K3TiCl2F4 in Pmna; r²SCAN+U; calculated energy band gap: 2.34 eV
Th$_6$O$_6$Te$_5$Cl$_2$ in No. 107; HSE06; calculated energy band gap: 0.75 eV
LaFeH$_7$ in No. 160; r2SCAN; calculated energy band gap: 1.97 eV
VCo6Be16 in Fd-3m, no spin; r2SCAN; calculated energy band gap: 0.00 eV
Cr2V3Se6 in P-31m; HSE06; calculated energy band gap: 0.54 eV
RbYS$_2$ in No. 166; r²SCAN+rVV10; calculated energy band gap: 2.65 eV; vs expt.: RbYS2 (R-3m): optical gap 4.04 eV (at room temperature, from photoluminescence excitation spectra, on an Eu-doped single crystal)
Fe4AlSi3 in R3; PBEsol; calculated energy band gap: 0.00 eV
K$_2$MnCrO$_4$ in No. 7; r²SCAN+U; calculated energy band gap: 2.07 eV
ilmenite silver metaantimonate; DD-RSH-CAM with spin-orbit coupling; calculated energy band gap: 3.29 eV; vs expt.: band gap 2.5 eV (ilmenite, ceramic, 300 K, spectroscopic ellipsometry)
Tl2SnAs2S6 in P-3; HSE06; calculated energy band gap: 1.67 eV; vs expt.: optical gap 1.68 eV (at an unstated temperature, by diffuse reflectance)
PaUTi in No. 194; r2SCAN; calculated energy band gap: 0.00 eV
BaFe$_2$Se$_4$ in No. 87; HSE06; calculated energy band gap: 1.88 eV
Na2PbI4 in I4/mmm; DD-r²SCANH with spin-orbit coupling; calculated energy band gap: 2.10 eV
Li$_2$SrSnTe$_4$ in No. 121; HSE06; calculated energy band gap: 1.15 eV
SrBeSiO$_4$ in No. 82; r2SCAN; calculated energy band gap: 5.76 eV
Rb2YBrF4 in P4/mmm; DD-r²SCANH with spin-orbit coupling; calculated energy band gap: 7.70 eV